First-principles data

* In3P2Sb [P3m1], -2% biaxial strain in the (0001) plane: GGA-PBEsol volume 27.3 Å³ per atom
* hexagonal HfN (hafnium nitride) [P6$_{3}$/mmc]: GGA-PBE volume 11.6 Å³ per atom [experiment: HfN (Fm-3m): volume 11.53 Å³/atom (diffraction)]
* trigonal Te [P3221]: r²SCAN volume 36.1 Å³ per atom [experiment: volume 34.00 Å³/atom (diffraction)]
* hexagonal Sr$_{3}$NdV$_{2}$O$_{9}$ (strontium neodymium vanadium oxide) [P6$_{3}$/mmc]: PBE+U volume 14.5 Å³ per atom
* trigonal GaY$_{2}$N$_{3}$ (gallium yttrium nitride) [P3m1]: GGA-PBE volume 16.2 Å³ per atom
* cubic Ba$_{2}$ZrTiO$_{6}$ (barium zirconium titanium oxide) [Fm$\bar{3}$m]: GGA-PBEsol volume 13.5 Å³ per atom
* Zn4Te3Se [P-43m]: LDA volume 25.6 Å³ per atom
* cubic ZrRu$_{3}$C (zirconium ruthenium carbide) [Pm$\bar{3}$m], pressurized to 2 GPa: r²SCAN volume 13.4 Å³ per atom